Calculated properties

Formula  Symmetry  System  Method  Remark  Cell volume per atom [Å^3/atom]  observed
YPtAg  Cmcm  -  DFT (PBEsol)  -  19.8  -
nine-layer rhombohedral barium ruthenate  -  ε_[0001] = -0.8%, uniaxial  DFT (PBEsol)  -  13.4  unstrained BaRuO3 (R-3m): volume = 13.78 Å³/atom (diffraction)
NbSi2Ti  Amm2, #38  -  DFT (PBEsol)  -  14.8  -
Al3Au5CuZr3  Imm2, #44  -  DFT (PBEsol)  -  17.2  -
In4As3Bi  P-43m  -  LAK  -  32.7  -
AlGeW4  I422, #97  -  hybrid DFT (HSE06)  -  15.1  -
TaAs (tantalum arsenide)  I41md, #109  P = 8 GPa  DFT (LDA)  -  16.0  -
AgAt2H4Li5  C222, #21  -  r²SCAN+D3(BJ)-ATM  -  15.6  -
GaAlB3N5  R3m  -  DFT (r2SCAN)  -  7.9  -
BGaNP  P3m1, #156  -  DFT (r2SCAN)  -  12.1  -
MgAs2O4  C2/m  -  DFT (r2SCAN)  doubtful: two programs disagree under PBEsol  15.0  -
Al2CdPd9  P-3m1, #164  -  DFT (PBEsol)  -  14.7  -
AlRh3  Pm-3m, #221  -  vdW-DF2  -  15.3  -
AgLiNaSb  P63mc, #186  under biaxial strain of +1% in the (0001) plane  DFT (r2SCAN)  -  22.4  -
PNO  Cc  +3% biaxial strain in the (001) plane  DFT (r2SCAN)  -  13.0  -
In2Te  Cmcm, #63  under biaxial strain of -1% in the (100) plane  DFT (PBEsol)  -  29.1  -